Computed values

| crystal | symmetry | functional | elastic tensor component C33 [GPa] | elastic tensor component C44 [GPa] | elastic tensor component C66 [GPa] | measured |
|---|---|---|---|---|---|---|
| C16 Zr2Ni | - | MS2 | 172 | 30.4 | 8.4 | C33 = 147 GPa (CuAl2 (C16) type), C44 = 24 GPa (CuAl2 (C16) type), C66 = 9.66 GPa (single crystal, 293 K) |
| ulexite (NaCaB5O6(OH)6·5H2O) | - | GGA-PBE | 59.4 | 15.2 | 11.1 | - |
| Nb2CAs MAX phase | P63/mmc | r2SCAN0 | 429 | 193 | 139 | - |
| cubic SrTiO3 | Pm-3m | B3LYP | 330 | 122 | 122 | C44 = 123 GPa (cubic, single crystal) |
| rock-salt CsH | Fm-3m | HSE06+D3 | 30.4 | 5.2 | 5.2 | - |
| W | Im-3m | PBE0 | 597 | 182 | 182 | C44 = 151 GPa (bcc, single crystal, 298 K) |
| kagome-staircase Ni3V2O8 | - | LAK | 234 | 61.9 | 67.7 | - |
| zinc blende BN | - | MS2 | 832 | 475 | 475 | C44 = 480 GPa |
| zinc blende HgSe | - | GGA-PBE | 52.3 | 21.3 | 21.3 | C44 = 23.07 GPa (0 K, 10 MHz ultrasonic pulse-echo) |
| delta-NbN | - | revPBE | 643 | 72.0 | 72.0 | C44 = 117 GPa (295 K, neutron scattering) |
| BaV2O6·H2O | No. 19 | MS2 | 34.7 | 12.9 | 25.8 | - |
| huntite-type GdFe3(BO3)4 | - | LAK | 208 | 47.9 | 73.2 | - |
| hcp Lu | - | RPBE | 85.4 | 26.9 | 28.3 | C33 = 80.9 GPa (single crystal), C44 = 26.8 GPa (295 K, measured values compiled by Hearmon), C66 = 28.5 GPa (hcp, single crystal, 147.4 K) |
| alpha-Bi2Te3 | - | r2SCAN+D4 | 27.7 | 16.3 | 24.7 | C33 = 52 GPa (Brillouin scattering near the c axis), C44 = 27.38 GPa (single crystal, 300 K), C66 = 23.35 GPa (single crystal, 300 K, sound velocity) |
| 2H-SnS2 | No. 164 | r2SCAN0 | 11.6 | 3.9 | 49.5 | C33 = 39 GPa (2H (also labelled 1T), trigonal berndtite, single crystal, 295 K, rho*v_L^2 from time-domain Brillouin scattering velocity) |
| NbIr | P4/mmm | HSE06+D3 | 563 | 162 | 55.2 | - |
| rutile (TiO2) | - | LAK | 509 | 126 | 230 | C33 = 484 GPa (rutile, single crystal, 298 K, adiabatic), C44 = 124.4 GPa (rutile, single crystal, 298 K, adiabatic), C66 = 192 GPa (rutile, 298 K) |
| lead fluoride PbF2 | No. 225 | rev-vdW-DF2 | 106 | 20.9 | 20.9 | C44 = 24.54 GPa (fluorite, single crystal) |
| hcp CrH | - | rev-vdW-DF2 | 477 | 192 | 135 | - |
| molybdenum nitride Mo2N | No. 141 | PBE0 | 420 | 72.6 | 178 | - |
| monoclinic Ga2O3 | - | SCAN | 364 | 59.1 | 98.0 | - |
| monazite NdPO4 | - | RPBE | 110 | 45.5 | 47.3 | - |
| CuSe3Br | Pmna | GGA-PBE | 34.8 | 9.9 | 2.9 | - |
| AlB2-type ZrB2 | - | HSE | 469 | 272 | 276 | C33 = 436.1 GPa (single crystal, 300 K), C44 = 247.5 GPa (single crystal, 300 K), C66 = 255.4 GPa (single crystal, 300 K, rectangular parallelepiped resonance) |
| Bi2Ga4O9 | Pbam | vdW-DF2 | 179 | 54.6 | 62.6 | - |
| rhombohedral LaAlO3 | R-3c | optB88-vdW | 378 | 115 | 93.4 | C33 = 411 GPa (Brillouin scattering and ultrasound), C44 = 121 GPa (Brillouin scattering and ultrasound), C66 = 93 GPa (Brillouin scattering and ultrasound) |
| cubic Hf3N4 | - | rev-vdW-DF2 | 450 | 135 | 135 | - |
| scheelite-type BaMoO4 | I41/a | HSEsol | 88.9 | 29.5 | 36.5 | - |
| palladium hydride PdH | No. 225 | LDA | 260 | 65.2 | 65.2 | - |
| erbium palladium antimonide ErPdSb | No. 216 | HSE | 157 | 56.0 | 56.0 | - |
| dolomite CaMg(CO3)2 | - | LAK | 122 | 43.6 | 72.9 | C33 = 112.8 GPa (ultrasonic), C44 = 39.8 GPa (ultrasonic) |
| rock salt ZrN | No. 225 | r2SCAN+D3 | 577 | 126 | 126 | C44 = 138 GPa (295 K, neutron scattering) |